Simulation summary

| Crystal | Space group | System | Theory | Remark | Result | experimental value |
|---|---|---|---|---|---|---|
| TlGeI3 | Pnma | - | r2SCAN meta-GGA | - | lattice parameter a 10.43 angstrom; b lattice parameter 4.407 angstrom; c 16.34 angstrom | a = 10.066, b = 4.414, c = 16.359 Å (experimental cell quoted from ICSD 201144, on the paper's own axes) |
| KNaLaNbO$_{5}$ | P4/nmm | Hf$_{Nb}$, site fraction 1/4 | r2SCAN meta-GGA | - | lattice parameter a 5.795 angstrom; c 8.369 angstrom; doped-site bond distance d$_{avg}$, averaged over the 5 nearest neighbours 2.023 angstrom; relative change in volume per atom 1.137 % | - |
| LaIrSiN | P4/nmm | Sb$_{Si}$, site fraction 1/8 | r2SCAN meta-GGA | - | lattice parameter a 4.038 angstrom; c 8.327 angstrom; mean separation between the doped site and its nearest neighbour (NN) 2.004 angstrom; relative change in volume per atom 2.380 % | - |
| B$_{7}$N$_{4}$P$_{3}$ | Cm | - | HSE06+D3 | - | lattice parameter a 29.68 angstrom; b lattice parameter 2.762 angstrom; c 4.124 angstrom; ρ 2.207 g/cm^3; mean distance to the closest neighbouring atom 1.543 angstrom; conventional-cell β 91.44 ° | - |
| NiAl8 | I4/mmm | - | r2SCAN meta-GGA | - | lattice parameter a 8.314 angstrom; c 3.907 angstrom | - |
| Cr | Im-3m | As substituting for Cr, 1 in 32 | DFT (PBEsol) | - | lattice parameter a 2.819 angstrom; doped-site bond distance d$_{avg}$, averaged over the 8 nearest neighbours 2.494 angstrom; relative change in volume per atom 0.471 % | - |
| NaCl-type CdSe | - | Sb$_{Cd}$, site fraction 1/16 | r2SCAN meta-GGA | - | lattice parameter a 5.713 angstrom; doped-site bond distance d$_{avg}$, averaged over the 6 nearest neighbours 2.851 angstrom; relative change in volume per atom 0.921 % | - |
| Cu$_{3}$Nb$_{2}$O$_{8}$ | P-1 | Mo$_{Nb}$, site fraction 1/4 | r2SCAN meta-GGA | not the ground state | lattice parameter a 5.182 angstrom; b lattice parameter 5.479 angstrom; c 5.994 angstrom; doped-site bond distance d$_{avg}$, averaged over the 6 nearest neighbours 1.963 angstrom; relative change in volume per atom -0.748 % | - |
| HfZrAsP | P6$_{3}$mc | - | r2SCAN meta-GGA | - | lattice parameter a 3.736 angstrom; c 12.63 angstrom | - |
| La$_{2}$PdCu$_{3}$Sn$_{4}$ | C222 | - | r2SCAN meta-GGA | - | lattice parameter a 6.419 angstrom; b lattice parameter 6.432 angstrom; c 10.57 angstrom | - |
| Ga$_{2}$AlN$_{3}$ | Pm | In$_{Al}$ (site 2 of 2), site fraction 1/8 | r2SCAN meta-GGA | - | lattice parameter a 5.485 angstrom; b lattice parameter 3.170 angstrom; c 7.760 angstrom; doped-site bond distance d$_{avg}$, averaged over the 4 nearest neighbours 2.113 angstrom; relative change in volume per atom 1.723 % | - |
| Mg$_{3}$Y$_{3}$Pt$_{2}$Cu | P31m | - | r2SCAN meta-GGA | - | lattice parameter a 7.456 angstrom; c 3.953 angstrom | - |
| SrMg2PtIn | I4mm | - | r2SCAN meta-GGA | - | lattice parameter a 4.429 angstrom; c 12.61 angstrom | - |
| Hf2Pt3Ni3 | P63/mmc | Ti substituting for Hf (site 2 of 2), 1 in 12 | r2SCAN meta-GGA | - | lattice parameter a 5.510 angstrom; c 8.807 angstrom; doped-site bond distance d$_{avg}$, averaged over the 12 nearest neighbours 2.698 angstrom; relative change in volume per atom -0.632 % | - |
| BaAu$_{3}$Ga$_{2}$ | P6/mmm | - | r2SCAN meta-GGA | - | lattice parameter a 6.177 angstrom; c 3.952 angstrom | - |
| MnPdTe | R3m | Cd$_{Mn}$, site fraction 1/8 | DFT (PBEsol) | - | lattice parameter a 4.411 angstrom; c 10.85 angstrom; doped-site bond distance d$_{avg}$, averaged over the 4 nearest neighbours 2.754 angstrom; relative change in volume per atom 1.361 % | - |